DFT results

* CdMgSe2 [P-6m2, #187]: LDA (remark: doubtful: it includes the strain energy of another functional's geometry) E_form -0.55 eV per atom
* Zr3TiN4 [P4/mmm, #123], +0.75% isotropic strain within the (001) plane: LDA DOS near E_F (about ±0.2 eV) 0.381 states/eV per atom, E_strain 2.623 meV/atom, average of the two in-plane principal stresses (tension taken as positive) 4.825 GPa
* BaSnO2S [P4/mmm, #123], at 10 GPa: PBEsol cell volume per atom 16.4 Å³ per atom
* nevskite (BiSe) [P-3m1], -1.6% biaxial strain in the (0001) plane: GFN1-xTB (tight binding) E_strain 3.188 meV/atom, average of the two in-plane principal stresses (tension taken as positive) -1.189 GPa
* Sr2NiB6O12 [R-3, #148]: PBE+U cell volume per atom 11.0 Å³ per atom
* Hf4WC5 [R-3m, #166]: PBEsol cell volume per atom 11.7 Å³ per atom
* YPt2 [Fd-3m, #227]: CHGNet 0.3.0 (machine-learned potential) cell volume per atom 19.1 Å³ per atom [experiment: volume 18.22 Å³/atom (diffraction)]
* Hf3SnO8 [Amm2, #38]: PBEsol cell volume per atom 11.0 Å³ per atom
* rock-salt ZnS [Fm-3m]: PBEsol E_form -0.55 eV per atom [experiment: ZnS (phase not stated): formation enthalpy -48.5 kcal/mol, or -1.05 eV/atom (298 K)]
* ScSn3Si4 [Pm-3m, #221], -0.75% isotropic strain within the (001) plane: PBE cell volume per atom 22.0 Å³ per atom
* Mn2SSe [P4mm, #99], +0.5% isotropic strain within the (001) plane: rVV10 maximum local spin moment 3.394 Bohr magnetons, E_strain 0.222 meV/atom, average of the two in-plane principal stresses (tension taken as positive) 0.336 GPa
* BaSrZr2O6 [P4/mmm, #123]: PBEsol E_form -3.37 eV per atom